CoSnF6 (R-3), Cu substituting for Co, 1 in 4 | r²SCAN | length of lattice vector a 5.155 angstrom | c lattice constant 13.85 angstrom | avg. dopant–NN distance (6 neighbors) 2.029 angstrom | relative variation of the volume per atom -0.377 %
La$_8$As$_3$PSe$_4$ (R$\bar{3}$m), chlorine atom occupying a selenium lattice site (site 1 of 2), substitution level 1/8 | r²SCAN | length of lattice vector a 8.657 angstrom | c lattice constant 21.34 angstrom | avg. dopant–NN distance (6 neighbors) 3.199 angstrom | relative variation of the volume per atom -0.269 %
CsO$_3$Cl (R3m), selenium atom occupying a chlorine lattice site, substitution level 1/7 | r²SCAN | length of lattice vector a 6.433 angstrom | c lattice constant 8.201 angstrom | avg. dopant–NN distance (3 neighbors) 1.669 angstrom | relative variation of the volume per atom 0.878 %
nickel metavanadate (Amm2) | r²SCAN | length of lattice vector a 5.142 angstrom | cell parameter along the b axis 5.396 angstrom | c lattice constant 9.240 angstrom
molybdenum mononitride (P3m1), arsenic atom occupying a nitrogen lattice site, substitution level 1/18 | r²SCAN | length of lattice vector a 2.905 angstrom | c lattice constant 2.866 angstrom | avg. dopant–NN distance (6 neighbors) 2.396 angstrom | relative variation of the volume per atom 3.935 %
NbAu$_2$ (P6/mmm), manganese atom occupying a gold lattice site, substitution level 1/18 | r²SCAN | length of lattice vector a 4.654 angstrom | c lattice constant 2.743 angstrom | avg. dopant–NN distance (11 neighbors) 2.854 angstrom | relative variation of the volume per atom -0.366 %
SrAgSi (I-4m2), Pd substituting for Ag, 1 in 10 | r²SCAN | length of lattice vector a 4.468 angstrom | c lattice constant 15.02 angstrom | avg. dopant–NN distance (3 neighbors) 2.540 angstrom | relative variation of the volume per atom -0.518 %
B8 magnesium telluride, silicon atom occupying a magnesium lattice site, with 12.5% silicon | HSE | length of lattice vector a 4.183 angstrom | c lattice constant 6.857 angstrom | avg. dopant–NN distance (6 neighbors) 2.940 angstrom | relative variation of the volume per atom -0.427 %
Mg$_5$VO$_6$ (C2/m), sulfur atom occupying an oxygen lattice site (site 2 of 2), substitution level 1/18 | HSE | length of lattice vector a 5.256 angstrom | cell parameter along the b axis 9.104 angstrom | c lattice constant 5.251 angstrom | avg. dopant–NN distance (6 neighbors) 2.302 angstrom | relative variation of the volume per atom 4.816 %
Ru2AgCuNi2 (Pm) | GGA-PBEsol | length of lattice vector a 2.550 angstrom | cell parameter along the b axis 4.341 angstrom | c lattice constant 7.038 angstrom | ρ 10.64 g cm⁻³ | mean NN distance 2.528 angstrom | Cu–neighbour distance averaged over the 12 closest atoms 2.587 angstrom
Zr3Ti3CoSe2 (P31m) | r²SCAN | length of lattice vector a 7.155 angstrom | c lattice constant 3.508 angstrom
PtAu$_{15}$ (P$\bar{6}$m2) | r²SCAN | length of lattice vector a 5.724 angstrom | c lattice constant 9.827 angstrom
Zn6Se5Te (P3m1), Cl substituting for Se (site 1 of 5), 5% Cl | r²SCAN | length of lattice vector a 4.075 angstrom | c lattice constant 19.95 angstrom | avg. dopant–NN distance (4 neighbors) 2.624 angstrom | relative variation of the volume per atom 0.948 %
Ag$_2$ZnGeSe$_3$Te (Amm2) | r²SCAN | length of lattice vector a 8.002 angstrom | cell parameter along the b axis 8.394 angstrom | c lattice constant 12.56 angstrom | ρ 5.656 g cm⁻³ | mean NN distance 2.482 angstrom | Zn–neighbour distance averaged over the 4 closest atoms 2.537 angstrom
WAs2 (C2/m) | r²SCAN | length of lattice vector a 9.075 angstrom | cell parameter along the b axis 3.347 angstrom | c lattice constant 7.713 angstrom [lab value: a = 9.079, b = 3.318, c = 7.692 Å (on the paper's own axes)]
Zr$_5$Ge$_3$ (P6$_3$/mcm), tin atom occupying a germanium lattice site, substitution level 1/12 | r²SCAN | length of lattice vector a 8.113 angstrom | c lattice constant 5.637 angstrom | avg. dopant–NN distance (11 neighbors) 3.021 angstrom | relative variation of the volume per atom 1.273 %